| compound | symmetry | system | theory | average volume per atom [Å³ per atom] | experiment |
|---|---|---|---|---|---|
| Bi₃Ba₅ | No. 193 | +2% uniaxial strain along [1-100] | PET-OMat-S (machine-learned potential) | 47 | - |
| ZnCl₂ | No. 12 | - | rev-vdW-DF2 | 21 | ZnCl2 (P21/c): volume 25.10 Å³/atom (diffraction) |
| ordered WGe₀.₅Si₁.₅ | No. 8 | +1% uniaxial strain along [001] | r²SCAN | 14 | - |
| cation-ordered wurtzite WZn₃N₄ | - | - | GGA-PBEsol | 12 | - |
| ZnLaPO | No. 129 | +1% biaxial strain in the (100) plane | GGA-PBE | 19 | - |
| PtSSe | P3m1 | P3m1 order with 25% unlike pairs | MACE-MPA-0+D3(BJ) (machine-learned potential) | 20 | - |
| SbGaB₂N₄ | No. 38 | - | MS2 | 10 | - |
| Sr2TiSnO6 | P4/mmm | - | GGA-PBE | 13 | - |